DFT results

1. 1T-SnSe2: PBE+D3(BJ) lattice constant a 3.841 Å, lattice constant c 6.002 Å, density 5.990 g/cm³, mean distance to the nearest neighbour 2.732 Å; vs observed: a = 3.83 Å (CdI2-type layered, single crystal, HRTEM), density = 6.01 g/cm³ (trigonal)
2. MgGeO2 in P4mm, at 3 GPa: GLLB-SC hole mass (harmonic mean over directions) 1.205 m_e
3. BaS in P63/mmc, +1.6% uniaxial strain along [1-100]: PBE+D3 energy relative to the unstrained cell 1.243 meV/atom, uniaxial stress, positive in tension 0.846 GPa
4. CdSrNF in R3m, No. 160: SevenNet-0 (machine-learned potential) (remark: doubtful: it relaxed to a cell whose proportions differ from the given one's by over 8%) shear modulus (Hill average) 13.54 GPa, Young's modulus (Hill average) 35.77 GPa, elastic constant C11 100.3 GPa, elastic constant C12 36.38 GPa, elastic constant C13 12.34 GPa, elastic constant C33 32.24 GPa
5. fcc Cu: PBE elastic constant C44 78.05 GPa; vs observed: C44 = 75.8 GPa (fcc)
6. ordered SnZr0.5Ti0.5O3 in P4/mmm, No. 123: mBJ calculated band gap 1.60 eV
7. ordered NiGe0.25Si0.75 in P2_1, No. 4: r2SCAN density of states within about 0.4 eV of the Fermi level 0.280 states/eV per atom
8. InPS2Te2 in C2, No. 5, ε_biax = -2% in the (001) plane: HSE06@PBE calculated band gap 0.94 eV
9. InAlO3 in R32, No. 155: PBE bulk modulus 187 GPa
10. MgO2 in Fm-3m, No. 225: PBE density 3.055 g/cm³, mean distance to the nearest neighbour 2.150 Å, lattice constant a 4.965 Å, shortest distance from Mg to another atom 2.150 Å; vs observed: MgO2 (Pa-3): density = 3.3 g/cm³
11. ordered Ge0.125Si0.875 in Pmm2, No. 25, 2 GPa: PBEsol lowest optical phonon at the zone centre (negative if imaginary) 100.7 cm⁻¹
12. VNbO4 in Cmmm, No. 65, ε_biax = +1% in the (001) plane: WC net magnetic moment 0.30 μB/atom
13. ordered Si0.5Ge0.5 in R-3m, No. 166, ε_biax = -1.5% in the (11-20) plane: PBE0@PBE calculated band gap 1.38 eV; vs observed: Si0.5Ge0.5 (alloy, amorphous): optical gap = 1.43 eV (film, hydrogenated a-Si,Ge:H, about 50 at.% Ge, magnetron sputtered, Tauc plot)
14. Sc5InN6 in P2/m, No. 10, ε_biax = +1.6% in the (001) plane: r2SCAN hole mass (harmonic mean over directions) 0.477 m_e, energy relative to the unstrained cell 8.771 meV/atom, mean in-plane stress, positive in tension 7.376 GPa
15. LiCaP in P-62m, No. 189, ε_biax = +1% in the (0001) plane: PBEsol hole mass (harmonic mean over directions) 0.315 m_e, energy relative to the unstrained cell 1.092 meV/atom, mean in-plane stress, positive in tension 1.046 GPa
16. HfSnO4 in P-4m2, No. 115: HSE06@PBE calculated band gap 3.16 eV